Calculated properties

| formula | space group | system | theory | remark | volume [Å³ per atom] | lab value |
|---|---|---|---|---|---|---|
| HMgOF | Pmn21, No. 31 | - | SevenNet-0 (machine-learned potential) | - | 9.1 | HMgOF (Pnma): volume = 9.10 Å³/atom (diffraction) |
| K3Ag3SbAs | R3m, No. 160 | under an applied pressure of 4.5 GPa | PET-OMat-S (machine-learned potential) | - | 26.2 | - |
| Co3Pt4Cu | P4/mmm, No. 123 | - | r²SCAN+rVV10 | - | 13.2 | - |
| NpAsTe | P4/nmm | +1% uniaxial strain along [001] | r²SCAN | - | 25.8 | - |
| Sn3CGe2 | P-4m2 | +0.75% uniaxial strain along [001] | PET-OMAD-S (machine-learned potential) | - | 23.8 | - |
| CdSc4Ir2 | R-3m, No. 166 | - | MACE-MPA-0 (machine-learned potential) | - | 20.0 | - |
| Zr2RuPt3Si4 | P-4m2 | at 20 GPa | PET-OMAD-S (machine-learned potential) | - | 14.4 | - |
| Eu3Zn6Al3SiGe2 | C2, No. 5 | - | PET-OMat-S (machine-learned potential) | - | 19.5 | - |
| Sn3Pb2Si3 | P3m1, No. 156 | under an applied pressure of 4 GPa | PBEsol+D3 | - | 28.3 | - |
| SbN3 | R3, No. 146 | - | r²SCAN | - | 12.8 | - |
| gamma′-trinickel aluminide | Pm-3m, No. 221 | - | HSE | - | 11.1 | - |
| Co2Ag2Ru3 | Cm, No. 8 | - | HSE | doubtful: it relaxed to a cell whose proportions differ from the given one's by over 8% | 14.6 | - |